According to PBEsol, SnSi4C3Ge2 in I-4m2 has a unit cell dimension a of 3.455 Å, a c of 25.41 Å, a D_calc of 4.515 g/cm³, an average nearest-neighbour interatomic distance of 2.067 Å and a minimum distance between any two atoms of 1.976 Å.
At the PBEsol level, Hf2PtNiGe2 in R3m shows a unit cell dimension a of 4.207 Å and a c of 20.62 Å.
According to r²SCAN, α-tin has a unit cell dimension a of 6.566 Å. Experimentally, it has a = 6.489 Å (α (gray tin, diamond cubic), 298 K).
According to PBEsol, Ca2AgZn in Amm2 has a unit cell dimension a of 4.351 Å, a lattice parameter b of 4.212 Å, a c of 11.24 Å, a D_calc of 4.086 g/cm³, an average nearest-neighbour interatomic distance of 2.903 Å and a minimum distance between any two atoms of 2.658 Å.
At the r²SCAN level, KCaCO3F in P-6m2 shows a unit cell dimension a of 5.086 Å and a c of 4.468 Å. Measurements on it find a = 5.101, c = 4.455 Å (295 K, diffraction).
At the PBE level, N substituting for O (next to 1 Mg and 3 Zn) in MgZnO2 in P3m1 (under +2.4% of biaxial strain in the (0001) plane, 8.33% N) shows a unit cell dimension a of 3.379 Å, a c of 5.052 Å, a mean dopant-site bond length (CN = 4) of 2.018 Å and a relative change in volume per atom of -0.218 %.
According to PBE+D3(BJ), As substituting for S in In2SeS in P-6m2 (1 in 8) has a unit cell dimension a of 3.985 Å, a c of 16.35 Å, a mean dopant-site bond length (CN = 3) of 2.601 Å and a relative change in volume per atom of 0.285 %.
According to r²SCAN, a Ga_Si center (site 1 of 3) in Ti2GeSi3 in C222 (5.56% Ga doping) has a unit cell dimension a of 4.851 Å, a lattice parameter b of 8.615 Å, a c of 8.350 Å, a mean dopant-site bond length (CN = 10) of 2.715 Å and a relative change in volume per atom of 0.649 %.
According to r²SCAN, InGaAs2 in Amm2 has a unit cell dimension a of 4.157 Å, a lattice parameter b of 16.65 Å, a c of 11.79 Å, a D_calc of 5.444 g/cm³, an average nearest-neighbour interatomic distance of 2.509 Å and an average distance d_avg from As to the 4 nearest atoms of 2.552 Å.
According to PBEsol, a F_N center in rock-salt zirconium mononitride (1 in every 16 substituted) has a unit cell dimension a of 4.572 Å, a mean dopant-site bond length (CN = 6) of 2.462 Å and a relative change in volume per atom of 1.168 %.
According to PBE, a Ge_As center (next to 3 Al and 1 In) in In3AlP2As2 in R3m (12.5% Ge doping) has a unit cell dimension a of 4.207 Å, a c of 41.46 Å, a mean dopant-site bond length (CN = 4) of 2.545 Å and a relative change in volume per atom of 0.178 %.
At the PBEsol level, an As_Te center (site 5 of 5) in MgCd2Zn2Te5 in Imm2 (20% As doping) shows a unit cell dimension a of 4.333 Å, a lattice parameter b of 4.331 Å, a c of 31.88 Å, a mean dopant-site bond length (CN = 4) of 2.541 Å and a relative change in volume per atom of -4.898 %.